monoclinic ReRuO4 in Pc was studied in DFT (r2SCAN), where its energy of formation equals -1.44 eV per atom.

MgV3O6 in P21 was studied in r2SCAN+D3, where its density equals 4.63 g/cm³ and its states at Fermi level equals 0.15 per eV per atom.

Within r2SCAN+D4, LaSI in P63mc is found to have a volume of 35.4 Å³ per atom.

cubic PtSrB in P213 was studied in DFT (r2SCAN), where its shear modulus equals 18 GPa and its Young's modulus equals 51 GPa.

Within DFT (r2SCAN), rhombohedral AlN9 in R-3 is found to have an energy of formation of 0.23 eV per atom.

rhombohedral YOBr in R-3m was studied in DFT (r2SCAN), where its density equals 4.75 g/cm³ and its energy above competing phases equals 14 meV/atom.

Measurements on CsVI3 (P63/mmc) find a volume of 38.72 Å³/atom (diffraction). CsVI3 in P63/mmc was studied in r2SCAN+U, where its volume equals 40.6 Å³ per atom.

Within DFT-PBE, orthorhombic LaSbTe in Pnma is found to have a net moment of 0.00 μB per atom.